Crystal	Symmetry	Functional	Result	expt.
chalcopyrite ZnSnP2	I-42d	DFT-r2SCAN	ρ 4.526 g/cc; average distance from each atom to its closest neighbor 2.414 Å; lattice parameter a 5.647 Å; cell parameter along the c axis 11.32 Å; mean bond length between the P site and its 4 nearest neighbours 2.449 Å	density 4.52 g/cm³ (chalcopyrite, 298 K, X-ray), a = 5.651 Å
cubic Ge	No. 206	DFT-PBEsol	ρ 5.750 g/cc; average distance from each atom to its closest neighbor 2.456 Å; lattice parameter a 6.949 Å; minimum pair distance r_min around Ge sites 2.456 Å	density 5846 kg/m³ (δ, cubic, metastable, decompressed from high pressure), a = 6.932 Å (BC8, 298 K, metastable, recovered from high pressure, powder X-ray diffraction)
hexagonal Pt₄YB	No. 191	DFT-PBEsol	ρ 15.37 g/cc; average distance from each atom to its closest neighbor 2.426 Å; lattice parameter a 5.370 Å; cell parameter along the c axis 7.615 Å; average distance from the Pt site to its first coordination shell 2.467 Å	-
cubic In₃ScN₄	No. 221	DFT-PBEsol	ρ 7.532 g/cc; average distance from each atom to its closest neighbor 2.307 Å; lattice parameter a 4.614 Å; mean bond length between the In site and its 6 nearest neighbours 2.307 Å	-
monoclinic NbTaS₅	No. 10	DFT-PBEsol	ρ 4.025 g/cc; average distance from each atom to its closest neighbor 2.291 Å; lattice parameter a 5.975 Å; unit-cell parameter b 3.902 Å; cell parameter along the c axis 15.37 Å; β (conventional cell) 90.06 °	-
tetragonal Nb₂LaKO₆	No. 123	DFT-PBEsol	ρ 5.922 g/cc; average distance from each atom to its closest neighbor 2.159 Å; lattice parameter a 4.021 Å; cell parameter along the c axis 7.977 Å; mean bond length between the Nb site and its 6 nearest neighbours 2.009 Å	-
monoclinic AlGa₂P₂Sb	No. 8	DFT-PBE	ρ 4.112 g/cc; average distance from each atom to its closest neighbor 2.429 Å; lattice parameter a 13.44 Å; unit-cell parameter b 4.053 Å; cell parameter along the c axis 5.736 Å; β (conventional cell) 115.1 °	-
rhombohedral Co₈NbW₂Ti	No. 160	DFT-PBEsol	ρ 11.44 g/cc; average distance from each atom to its closest neighbor 2.434 Å; lattice parameter a 4.642 Å; cell parameter along the c axis 22.86 Å; mean bond length between the W site and its 16 nearest neighbours 2.746 Å	-
L11 AgPt	-	DFT-PBE	ρ 15.34 g/cc; average distance from each atom to its closest neighbor 2.809 Å; lattice parameter a 2.809 Å; cell parameter along the c axis 14.40 Å; mean bond length between the Pt site and its 12 nearest neighbours 2.853 Å	-
CuSn2GeO4	Cm	rev-vdW-DF2	ρ 6.073 g/cc; average distance from each atom to its closest neighbor 2.025 Å; lattice parameter a 4.949 Å; unit-cell parameter b 4.509 Å; cell parameter along the c axis 10.91 Å; β (conventional cell) 100.7 °	-
tetragonal InRuLa₂O₆	No. 87	DFT-PBEsol	ρ 7.568 g/cc; average distance from each atom to its closest neighbor 2.114 Å; lattice parameter a 5.631 Å; cell parameter along the c axis 8.163 Å; mean bond length between the In site and its 6 nearest neighbours 2.113 Å	-
orthorhombic NbHfSiO₆	No. 44	DFT-PBE	ρ 7.347 g/cc; average distance from each atom to its closest neighbor 1.989 Å; lattice parameter a 3.649 Å; unit-cell parameter b 4.919 Å; cell parameter along the c axis 9.958 Å; mean bond length between the Si site and its 8 nearest neighbours 2.057 Å	-
trigonal Re₄S₃Te₅	No. 156	rVV10	ρ 9.049 g/cc; average distance from each atom to its closest neighbor 2.591 Å; lattice parameter a 3.387 Å; mean bond length between the Re site and its 6 nearest neighbours 2.643 Å	-
galena (PbS)	Fm-3m	rev-vdW-DF2	ρ 7.499 g/cc; average distance from each atom to its closest neighbor 2.981 Å; lattice parameter a 5.962 Å; minimum pair distance r_min around Pb sites 2.981 Å	density 7.61 g/cm³ (298 K), a = 5.94 Å (295 K, synchrotron X-ray powder diffraction)
trigonal B₃NP₂	No. 156	DFT-PBEsol	ρ 3.091 g/cc; average distance from each atom to its closest neighbor 1.768 Å; lattice parameter a 3.015 Å; cell parameter along the c axis 7.399 Å; average distance from the B site to its first coordination shell 1.835 Å	-
Al8PAs7	Pm	DFT-PBE	ρ 3.452 g/cc; average distance from each atom to its closest neighbor 2.457 Å; lattice parameter a 6.984 Å; unit-cell parameter b 4.034 Å; cell parameter along the c axis 13.38 Å; β (conventional cell) 100.0 °	-